SnSb$_2$S$_2$Te$_2$ (space group R3m), sheet, thickness of 2 layers / rev-vdW-DF2 (remark: doubtful) / ionization potential (IP) 4.5 eV
Pb$_5$S$_2$Se$_3$ (100) (space group I4/mmm), 4.3 Å thick film / PBEsol / ionization potential (IP) 4.8 eV
GaBP$_2$ (11$\bar{2}$0) (space group R3m), 7.0 Å thick film / PBE / ionization potential (IP) 5.3 eV
Ga4TeSeS2, sheet / LDA (remark: doubtful) / ionization potential (IP) 5.7 eV
Al$_2$B$_2$N$_3$P (010) (space group Cm), 6.7 Å thick film / PBEsol / ionization potential (IP) 5.0 eV
B$_3$AlP$_2$As$_2$ (010) (space group Cm), 3.4 Å thick film / PBEsol / ionization potential (IP) 5.5 eV
Bi$_2$Sb$_4$Se$_3$Te$_6$ (space group C2/m), sheet, layer count 1 / r2SCAN / ionization potential (IP) 5.2 eV
GeZrO$_4$ (100) (space group Cmmm), 9.8 Å thick film / PBE / ionization potential (IP) 7.4 eV
Pb$_2$CdAs$_2$ (100) (space group Cmc2$_1$), 9.0 Å thick film / PBE / ionization potential (IP) 4.3 eV
tetradymite-type Sb$_2$SeTe$_2$, sheet, thickness of 2 layers / LDA / ionization potential (IP) 5.0 eV
GaP (110), 5.8 Å thick film / PBE+D4 / ionization potential (IP) 5.4 eV [experiment: ionisation energy 5.95 eV ((110) face)]
Ta$_2$O$_5$ (110) (space group Cmmm), 3.7 Å thick film / HSE06@PBE / ionization potential (IP) 7.9 eV
SnSSe (space group P21/m), sheet, 2 layers / PBE+D3(BJ) / ionization potential (IP) 6.0 eV
InSb (110), 4.7 Å thick film / PW91 / ionization potential (IP) 4.7 eV [experiment: ionisation energy 4.77 eV (single crystal, (110) face, photoelectric threshold)]
quartz (SiO$_2$) (space group P3$_2$21), (0001) surface, 9.1 Å thick film / PBEsol / ionization potential (IP) 8.4 eV [experiment: SiO2 (amorphous): ionisation energy 9.4 eV]
Al$_3$P$_2$As (11$\bar{2}$0) (space group P3m1), 9.8 Å thick film / LDA / ionization potential (IP) 5.7 eV